HSE06 run on monoclinic C3 Ge3 Si4 (No. 8), at 12 GPa finished: volume = 13 Å³/atom
PBEsol run on tetragonal Al2 Ru1 (No. 139), +1.5% biaxial strain in the (100) plane finished: volume = 14 Å³/atom
PBEsol run on trigonal Al1 In1 N2 (No. 164) finished: volume = 13 Å³/atom
r2SCAN+D3(BJ) run on orthorhombic elemental chlorine (Cl) (No. 61), at 6 GPa finished: volume = 21 Å³/atom [measured: Cl (Cmce) at ambient pressure: volume = 28.35 Å³/atom (100 K, diffraction)]
PBEsol run on cubic Cs2 F6 Ga1 Li1 (No. 225) finished: volume = 15 Å³/atom [measured: Cs2 F6 Ga1 Li1 (P-3m1): volume = 17.20 Å³/atom (diffraction)]
HSE06 run on monoclinic Ge5 N8 Si1 (No. 6) finished: volume = 12 Å³/atom
EAM (force field) run on tetragonal Al5 Fe4 Ni1 (No. 123) finished: volume = 13 Å³/atom
SevenNet-l3i5 (machine-learned potential) run on orthorhombic zinc germanium diphosphide (ZnGeP₂) (No. 39) finished: volume = 21 Å³/atom [measured: ZnGeP2 (I-42d): volume = 20.05 Å³/atom (diffraction)]
PBEsol run on rhombohedral Ge1 Hf1 Mg2 O6 (No. 146), R3 order with 54% unlike pairs finished: volume = 10 Å³/atom
OFR2 run on tetragonal Ag1 Ba1 O4 P1 (No. 82) finished: volume = 18 Å³/atom
PBEsol run on trigonal Au1 Br6 Cu1 (No. 143) finished: volume = 26 Å³/atom
SOGGA run on monoclinic Ge5 Ni2 Pt3 Ti5 (No. 5), at 10 GPa finished: volume = 15 Å³/atom